Comparing methods with experiment: bulk modulus

zircon-type GdVO4: calculated: PBEsol 132 GPa; PBE0 131 GPa; PBE 119 GPa | experiment: 114.6 GPa (powder, ultrasonic measurements)
C15b YbCu4In: calculated: r2SCAN 108 GPa | experiment: 100 GPa (300 K)
omega-Zr (P6/mmm): calculated: r2SCAN 97 GPa; PBEsol 101.9 GPa; LDA 107.8 GPa | experiment: 104 GPa (ultrasonic interferometry at 6.9-10.9 GPa)
trigonal Cs3Sb2Br9: calculated: r2SCAN 12 GPa | experiment: 13.1 GPa (trigonal layered halide perovskite, powder, high-pressure synchrotron XRD)
CsCl-type TmZn: calculated: HSE06 67 GPa; PBE0 69 GPa; LDA 78 GPa | experiment: 70.7 GPa (300 K)
Mn3Sn (P63/mmc): calculated: r2SCAN 68.9 GPa; HSE06 62.7 GPa; PBE 110 GPa | experiment: 64.5 GPa (hexagonal kagome, antiferromagnetic, single crystal, 300 K, resonant ultrasound spectroscopy)
InNbO4 (P2/c): calculated: PBE 161 GPa; r2SCAN 182 GPa; PBEsol 174.4 GPa | experiment: 179 GPa (wolframite)
Cu2ZnSnS4 (I-4): calculated: HSE06+D3 81 GPa; r²SCAN+rVV10 81 GPa; r2SCAN 77 GPa | experiment: 74 GPa (ordered kesterite, 300 K, high-pressure powder XRD)